NiLa2Si2 (#12) (spin-unpolarized) was studied in r2SCAN, where its volume equals 22 Å³/atom.
Within r2SCAN, rock-salt GaN (Fm-3m) (no spin) is found to have a volume of 9 Å³/atom. As measured, GaN (P63mc) has a volume of 11.52 Å³/atom (diffraction).
MoSc2O6 (#136) was studied in r2SCANh, where its volume equals 12 Å³/atom.
Within r2SCAN, RhTiHf4Sb2 (#140) (spin-unpolarized) is found to have a volume of 20 Å³/atom.
corundum-type Mg4Ta2O9 (P-3c1) was studied in r2SCAN, where its volume equals 11 Å³/atom. Measurements on it find a volume of 10.82 Å³/atom (diffraction).
Ti3CSb (#63) was studied in r2SCAN, where its volume equals 15 Å³/atom.
Within r2SCAN, TiY2N3 (#139) is found to have a volume of 13 Å³/atom.
SrPdCu (Pnma) was studied in r2SCAN, where its volume equals 21 Å³/atom.